Simulation summary

We ran HSE06 hybrid DFT on ThNF (#166) and found that its theoretical min. direct gap is 3.29 eV, its theoretical E_g (with SOC) is 3.26 eV and its theoretical E_g^dir (with SOC) is 3.26 eV. When ThNF (R-3m) is measured, the band gap is 3.0 eV (approximate experimental value).

When LaNi5Sn2 (#71) is calculated with r2SCAN meta-GGA, the partial DOS of La 5d states at E_F per eV and La atom is 0.51, the partial DOS of La 4f states at E_F per eV and La atom is 0.084, the partial DOS of Ni 3d states at E_F per eV and Ni atom is 0.90, the partial DOS of Sn 5s states at E_F per eV and Sn atom is 0.053 and the partial DOS of Sn 5p states at E_F per eV and Sn atom is 0.48.